According to DFT-PBEsol, PbZn₃S₄ [No. 215] has a hole effective mass (harmonic mean over directions) of 0.817 m0, an elastic constant C11 of 78.77 GPa, an elastic constant C12 of 55.01 GPa and an elastic constant C44 of -1.31 GPa. When SiO2 (rutile (stishovite), P42/mnm) is measured, the highest zone-centre phonon is 967 cm⁻¹ (Raman scattering). At the DFT-PBEsol level, SiO2 [P1] (remark: without LO-TO splitting) shows a highest Γ-point phonon frequency of 1181 cm-1.